First-principles data

| Formula | Symmetry | Case | Theory | Remark | Result | experiment |
|---|---|---|---|---|---|---|
| Co3V2Si4 | P-3m1 | neutral Co vacancy defect (next to 8 Si), 36-atom host supercell | DFT-PBEsol | - | average outward displacement of the defect's nearest neighbors -0.018 Å; greatest distance moved by any host atom 0.068 Å | - |
| HfSn3O8 | C222 | N dopant on an O site (site 3 of 3), with 12.5% nitrogen | DFT (r2SCAN) | - | total magnetization of the cell 1 μB | - |
| MgPb2 | P-6m2 | - | EAM (force field) | - | average volume per atom 27.6 Å³ per atom | - |
| RbF | Fm-3m | (001) surface, d_slab = 16.4 Å | DFT-PBEsol | doubtful | calculated direct gap Eg,dir 5.816 eV | bulk RbF (Fm-3m): band gap 10.4 eV |
| FeCoNi | P3m1 | (11-20) surface, d_slab = 6.3 Å | r2SCAN+rVV10 | - | workfunction 4.26 eV | - |
| Al3GaO6 | Cm | - | DFT-PBE | - | energy of mixing ΔE_mix (reference states: Al2O3 and Ga2O3, both in space group C2/m) 2.416 meV/atom | - |
| TiNbCoRu | Imma | - | DFT-PBEsol | - | average distance between Co and its 8 nearest neighbours 2.643 Å | - |
| orthorhombic GeSe | - | nanosheet, 3L | DFT (r2SCAN) | - | CBM depth below vacuum 3.60 eV | GeSe (Pnma): electron affinity 4.27 eV (ionisation energy less the band gap) |
| CeLaAl2Si2 | Imm2 | (010) surface, 8.5 Å film | DFT-PBE | - | workfunction 3.53 eV | - |
| CoNiAl2 | Imm2 | - | DFT-PBE | - | electronic density of states near the Fermi level (within about 0.4 eV) 0.550 states/eV per atom; spin polarization near the Fermi level -1.02 %; maximum local spin moment 0.471 μB | - |
| ScTiN2 | P4/mmm | - | DFT (r2SCAN) | - | calculated band gap 0.00 eV | - |
| Ti2NbTa2C5 | R3m | Hf substituting for Ta (site 2 of 2), 25% Hf | DFT-PBEsol | - | electronic density of states near the Fermi level (within about 0.4 eV) 0.279 states/eV per atom | - |
| ordered BiBr1.5I1.5 | Cm | nanosheet, 1 monolayer | DFT (LDA) | - | conduction-band effective mass 0.41 mₑ | - |
| Ni3Ga2Sb2 | C2/m | (110) surface, d_slab = 10.9 Å | DFT (LDA) | doubtful: it includes the strain energy of another functional's geometry | E_surf 1.29 J m⁻² | - |
| Bi2S3 | R-3m | - | PBE+D3(BJ) | - | heat of formation -0.48 eV per atom | Bi2S3 (bismuthinite, Pnma): formation enthalpy -143.1 kJ/mol |
| Ge2N2O | Cmc21 | - | MACE-MPA-0 (machine-learned potential) | - | average volume per atom 14.2 Å³ per atom | volume 13.68 Å³/atom (diffraction) |
| BiSb3Se4Te2 | - | neutral Se vacancy defect (site 1 of 4) in a sheet, 20-atom simulation cell, with respect to the elemental phases | rev-vdW-DF2 | doubtful: it includes the strain energy of another functional's geometry | defect formation enthalpy ΔHf 1.33 eV | - |
| 4H-SiC | P63mc | (10-10) surface, 10.7 Å film, hydrogen-capped | PW91 | - | CBM depth below vacuum 2.44 eV | - |
| B1 PbS | - | (110) surface, d_slab = 12.5 Å | DFT-PBE | - | calculated direct gap Eg,dir 1.054 eV | bulk PbS (rocksalt, Fm-3m): smallest direct gap 0.41 eV (300 K) |
| 4H-Ge | - | neutral vacancy (site 2 of 2), 32-atom simulation cell, with respect to the elemental phases | DFT (r2SCAN) | doubtful | defect formation enthalpy ΔHf 2.58 eV | - |
| Zr2NC | R-3m | (11-20) surface, 6.5 Å film | PW91 | - | electronic density of states near the Fermi level (within about 0.2 eV) 0.520 states/eV per atom | - |
| Ba-122 (BaFe2As2) | - | (100) surface, d_slab = 9.8 Å | RPBE | doubtful | electronic density of states near the Fermi level (within about 0.2 eV) 1.043 states/eV per atom | - |
| CdCr2Se4 | I41/amd | Al dopant on a Cd site, 1 out of 4 | DFT (r2SCAN) | - | lattice parameter a 7.608 Å; lattice constant c 10.79 Å; mean dopant–neighbour distance over the 4 closest atoms 2.438 Å; relative change in volume per atom -1.177 % | - |
| AgCuPO4 | P21/c | neutral Cu vacancy defect, 28-atom host supercell | DFT-PBEsol | - | total magnetization of the cell 1.002 μB; maximum local spin moment 0.496 μB | - |